Calculated properties

Q: What does HSEsol give for cooperite (platinum(II) sulfide)?
A: The computed bandgap is 1.65 eV.
In the lab, it shows an optical gap of 0.8 eV (298 K).

Task: estimate the PBEsol+DMFT at 600 K result for Ca<sub>2</sub>CrO<sub>4</sub> (Cmce) (double counting: following, kelvin: 600).
Answer: magnetic-ion share of the DOS at whichever edge of that gap has the smaller share 0.0 %

Task: estimate the r2SCAN result for calcium indium sulfide (R-3m).
Answer: electronic part of the relative permittivity at the r²SCAN level 5.25

Q: What does r2SCAN give for BaIr<sub>2</sub>Zn (R-3m)?
A: The ΔE<sub>f</sub> is -0.21 eV/atom.

Task: estimate the PBE result for CrSn2 (C2/c).
Answer: compression modulus 52 GPa

Q: What does PBE give for KAu<sub>4</sub>In<sub>2</sub> (I4/mcm)?
A: The crystallographic density D<sub>x</sub> is 10.49 g/cm³, the E<sub>hull</sub> (compound itself excluded from the hull) is -29 meV per atom, the cohesive energy E<sub>c</sub> is 2.82 eV/atom and the electronic density of states at the Fermi level N(E<sub>F</sub>) is 0.273 per eV per atom.

Task: estimate the r2SCAN result for beta-lithium metatitanate.
Answer: compression modulus 119 GPa

Q: What does r2SCAN give for Lu2AgF7 (Cmc21)?
A: The total magnetic moment per atom is 0.00 Bohr magnetons per atom.

Q: What does DD-r²SCANH with spin-orbit coupling give for claudetite (arsenic trioxide)?
A: The offset of the lowest direct gap above the band gap computed with DD-r²SCANH is 0.24 eV.

Task: estimate the r2SCAN result for EuGaGe (P6<sub>3</sub>/mmc).
Answer: V/N 23.1 Å³ per atom
Experiment gives it a volume of 23.68 Å³/atom (292 K, diffraction).

Task: estimate the r2SCAN result for Cs<sub>3</sub>Au<sub>3</sub>Sb<sub>2</sub> (R-3m).
Answer: total magnetic moment per atom 0.00 Bohr magnetons per atom

Q: What does DD-r²SCANH give for FLiBe (Fd-3m)?
A: The offset of the lowest direct gap above the band gap computed with DD-r²SCANH is 0.02 eV.

Q: What does r²SCAN+U give for Rb<sub>2</sub>NiMnCl<sub>6</sub> (P4/mmm)?
A: The crystallographic density D<sub>x</sub> is 3.37 g/cm³ and the E<sub>hull</sub> (compound itself excluded from the hull) is 27 meV per atom.

Q: What does r2SCAN give for Lu<sub>2</sub>YBi<sub>3</sub> (P6<sub>3</sub>/mcm)?
A: The crystallographic density D<sub>x</sub> is 9.47 g/cm³, the E<sub>hull</sub> (compound itself excluded from the hull) is 33 meV per atom, the cohesive energy E<sub>c</sub> is 4.22 eV/atom and the electronic density of states at the Fermi level N(E<sub>F</sub>) is 0.13 per eV per atom.

Task: estimate the r²SCAN+U result for Ra<sub>3</sub>CoO<sub>5</sub> (I4/mcm).
Answer: computed bandgap 0.90 eV

Q: What does HSE06 give for MnScSb<sub>2</sub>O<sub>6</sub> (P1)?
A: The computed smallest valence-to-conduction band separation at the same k-point is 2.57 eV.

Q: What does PBE give for Sr<sub>2</sub>Sn (Fm-3m)?
A: The crystallographic density D<sub>x</sub> is 3.76 g/cm³, the E<sub>hull</sub> (compound itself excluded from the hull) is 33 meV per atom and the cohesive energy E<sub>c</sub> is 2.73 eV/atom.
As measured, Sr2Sn (NiSiTi type, Pnma) has a density of 4.29 g/cm³ (X-ray diffraction).

Task: estimate the HSE06 result for ErS<sub>2</sub> (P2<sub>1</sub>/c) (remark: 4f levels left out).
Answer: computed smallest valence-to-conduction band separation at the same k-point 1.93 eV

Task: estimate the r2SCAN result for BaSb<sub>3</sub> (C2/m).
Answer: total magnetic moment per atom 0.00 Bohr magnetons per atom

Task: estimate the r²SCAN+rVV10 result for BaLaS2Cl (Pnma).
Answer: total magnetic moment per atom 0.00 Bohr magnetons per atom

Q: What does r2SCAN give for Mn<sub>2</sub>Fe<sub>3</sub>CoB<sub>2</sub> (Amm2)?
A: The maximum on-site magnetic moment is 2.92 μB, the magnetization is 2.06 T, the unsigned degree of spin polarisation at E<sub>F</sub> is 0.0 % and the energetic preference for ferromagnetism over the lowest-lying alternative ordering is 14.9 meV per magnetic atom.

Task: estimate the r²SCANh result for PrCuSe2 (P21/c).
Answer: crystallographic density D<sub>x</sub> 6.57 g/cm³ and E<sub>hull</sub> (compound itself excluded from the hull) -25 meV per atom

Task: estimate the r²SCAN+U result for CaCr<sub>2</sub>F<sub>10</sub> (C2).
Answer: crystallographic density D<sub>x</sub> 2.89 g/cm³ and E<sub>hull</sub> (compound itself excluded from the hull) 11 meV per atom

Task: estimate the r2SCAN result for RbMn<sub>2</sub>Te<sub>2</sub> (Fmmm).
Answer: crystallographic density D<sub>x</sub> 5.06 g/cm³, E<sub>hull</sub> (compound itself excluded from the hull) 121 meV per atom, cohesive energy E<sub>c</sub> 3.07 eV/atom and electronic density of states at the Fermi level N(E<sub>F</sub>) 0.20 per eV per atom

Q: What does r2SCAN give for ThNiRuB<sub>2</sub> (C2/c)?
A: The V/N is 13.9 Å³ per atom.

Q: What does r2SCAN give for NBBF (R32)?
A: The total magnetic moment per atom is 0.00 Bohr magnetons per atom.

Task: estimate the r²SCAN+rVV10 result for TlAgS (P2<sub>1</sub>3).
Answer: total magnetic moment per atom 0.00 Bohr magnetons per atom

Q: What does r²SCAN+D4 give for SbBr<sub>4</sub>Cl (Pmmn)?
A: The ΔE<sub>f</sub> is -0.51 eV/atom.

Q: What does r2SCAN give for Ba<sub>2</sub>ZrReO<sub>6</sub> (Fm-3m)?
A: The ΔE<sub>f</sub> is -2.97 eV/atom.

Task: estimate the PBE result for LuB3O6 (P21).
Answer: V/N 8.7 Å³ per atom

Q: What does r2SCAN give for U<sub>2</sub>WC<sub>3</sub> (R-3m)?
A: The maximum on-site magnetic moment is 1.26 μB, the magnetization is 0.00 T, the unsigned degree of spin polarisation at E<sub>F</sub> is 0.0 % and the energetic preference for ferromagnetism over the lowest-lying alternative ordering is -16.3 meV per magnetic atom.

Task: estimate the r2SCAN result for Ti3SnH (Pm-3m).
Answer: crystallographic density D<sub>x</sub> 6.04 g/cm³, E<sub>hull</sub> (compound itself excluded from the hull) -17 meV per atom, cohesive energy E<sub>c</sub> 4.37 eV/atom and electronic density of states at the Fermi level N(E<sub>F</sub>) 0.92 per eV per atom